Simulation summary

| Compound | Space group | System | observed | Theory | Cell volume per atom [A^3/atom] |
|---|---|---|---|---|---|
| rhombohedral BiNaF6 | R-3, rhombohedral | - | volume 16.36 Å³/atom (diffraction) | r2SCAN+rVV10 | 15 |
| orthorhombic In2Ir2B | Immm, orthorhombic | - | - | DFT (r2SCAN) | 16 |
| KSb(BO3)2 | R-3 | - | KSb(BO3)2 (Cc): volume 12.15 Å³/atom (293 K, diffraction) | DFT (r2SCAN) | 13 |
| orthorhombic In2HgS4 | Pmm2, orthorhombic | - | In2HgS4 (Fd-3m): volume 22.57 Å³/atom (diffraction) | DFT (r2SCAN) | 26 |
| beta-GaSe | - | - | volume 24.13 Å³/atom (diffraction) | r2SCAN+rVV10 | 25 |
| CaPd3 | P-4m2 | - | - | DFT (r2SCAN) | 18 |
| orthorhombic ZnYCsSe3 | Cmcm, orthorhombic | spin polarisation off | ZnYCsSe3 (Cmcm): volume 29.82 Å³/atom (153 K, diffraction) | r2SCAN+rVV10 | 30 |
| hexagonal ordered Hf0.5Zr0.5O | P-6, hexagonal | - | - | DFT (r2SCAN) | 13 |
| tetragonal UThTe2 | P4/mmm, tetragonal | - | - | DFT (r2SCAN) | 31 |
| tetragonal InBaLi3O4 | P42/m, tetragonal | - | - | DFT (r2SCAN) | 13 |
| monoclinic CaH4P2O4 | C2/c, monoclinic | - | - | r2SCAN+rVV10 | 12 |
| trigonal ZrCuTe2 | P3m1, trigonal | - | - | r2SCAN+rVV10 | 25 |
| tetragonal InCu2Th2 | P4/mbm, tetragonal | - | - | DFT (r2SCAN) | 23 |
| monoclinic ZrPbF6 | C2/m, monoclinic | - | - | DFT (r2SCAN) | 14 |
| Na3ErCl6 | P-3c1 | - | Na3ErCl6 (P21/c): volume 25.21 Å³/atom (diffraction) | r2SCAN+rVV10 | 25 |
| cubic perovskite NiCaH3 | - | - | volume 8.96 Å³/atom (diffraction) | r2SCAN+rVV10 | 8 |
| Ca2PdAu | Fm-3m | - | - | DFT (r2SCAN) | 23 |
| monoclinic MoP2 | C2/m, monoclinic | - | - | DFT (r2SCAN) | 15 |
| PbReO4Cl | Pmn21 | - | volume 17.10 Å³/atom (173 K, diffraction) | HSE06+D3 | 17 |
| half-Heusler NiYSb | - | - | volume 20.96 Å³/atom (diffraction) | DFT (r2SCAN) | 21 |
| orthorhombic NbPS | Immm, orthorhombic | - | volume 16.08 Å³/atom (diffraction) | DFT (PBE) | 16 |
| BaMo4As3 | P4/mmm | - | - | DFT (r2SCAN) | 20 |
| tetragonal InAcSi | I41md, tetragonal | - | - | DFT (r2SCAN) | 28 |
| triclinic Nb2Na2Rb6O9 | P-1, triclinic | - | - | DFT-LDA | 19 |